LDA gives Sr4PBiS [I4mm] (under 1 GPa pressure) a calculated minimum vertical band gap of 0.416 eV.
PBEsol+D3(BJ)+SOC gives MgCd3STe3 [R3m] a calculated minimum vertical band gap of 0.194 eV.
mBJ gives PbCd4Te5 [Imm2] a calculated minimum vertical band gap of 2.088 eV.
GLLB-SC predicts that CuNbO3 [C2/m] (+1.5% [001] uniaxial strain, lateral dimensions fixed) has a calculated minimum vertical band gap of 3.017 eV. Experimentally, unstrained CuNbO3 (C2/m) has a smallest direct gap of 2.09 eV (powder, diffuse reflectance).
HSE06+D3(BJ) gives PdSiS4 [P2/m] a calculated minimum vertical band gap of 1.386 eV.
r2SCAN+rVV10 gives a 2D sheet of ZrSnS2Se2 (isotropic in-plane strain of -0.5%) (remark: doubtful: the gap is so narrow that the bands may be crossed or inverted) a calculated minimum vertical band gap of 0.773 eV.
B3PW91 predicts that FrNa2LiCu2P2 [C2/m] (at 1 GPa) has a calculated minimum vertical band gap of 1.661 eV and a median optical transition energy of 4.391 eV.
GW (G0W0@r2SCAN) gives Hf2ZrSnS8 [P1] (under 0.5 GPa pressure) a calculated minimum vertical band gap of 1.728 eV.
RS-DDH predicts that ZnCdTe2 [P-4m2] (under uniaxial strain of -1.5% in the [110] direction) has a calculated minimum vertical band gap of 1.533 eV.
DSH gives C4H11NO2Se [Pmn21] (fixed C4H11NO2S cell) a calculated minimum vertical band gap of 8.195 eV.
HISS gives SiS2 (silicon(IV) sulfide) [C2221] a calculated minimum vertical band gap of 4.287 eV and a direction-averaged hole mass mh (harmonic mean) of 1.336 m₀.
LDA predicts that TiPt2S4Te2 [C2/m] (remark: doubtful: the gap is so narrow that the bands may be crossed or inverted) has a calculated minimum vertical band gap of 0.330 eV.
LC-ωPBE gives Cu2GaAlSe4 [Aem2] (+3.6% biaxial strain in (001), no Poisson relaxation) a calculated minimum vertical band gap of 5.302 eV.
DSH+SOC gives GeSSe [Ima2] a calculated minimum vertical band gap of 3.283 eV.
HSE06+D3 gives CS2 (carbon disulphide) [Pnma] a calculated minimum vertical band gap of 4.337 eV.
TASK gives Li3NbS3Se [R3m] a calculated minimum vertical band gap of 3.646 eV.
HSE06 gives Mg4SnSiO8 [P3m1] a calculated minimum vertical band gap of 4.788 eV.
rVV10 predicts that C12H10N2Te2 [P1] (under 3 GPa pressure) has a calculated minimum vertical band gap of 1.317 eV.
LAK gives Sc2Sb2Se3Te3 [Pm] (under 1 GPa pressure) a calculated minimum vertical band gap of 0.522 eV.
DD-r2SCANH predicts that KNaBeGeCl6 [R3] (+2% biaxial strain in the (0001) plane) has a calculated minimum vertical band gap of 7.188 eV.
HSE03 gives BaLi4Sb2 [R-3m] (+6.75% shear, axes [0001] and [11-20]) a calculated minimum vertical band gap of 1.489 eV and a median optical transition energy of 3.697 eV.
PBEsol predicts that LaInAl2O6 [R32] has a calculated minimum vertical band gap of 2.003 eV.
HSE06 predicts that MgCdSe2 [R3m] has a calculated minimum vertical band gap of 2.208 eV.
r2SCAN+D3(BJ) gives C5F3BrOS [P21/c] (remark: doubtful: it relaxed to a cell whose proportions differ from the given one's by over 8%) a calculated minimum vertical band gap of 3.362 eV.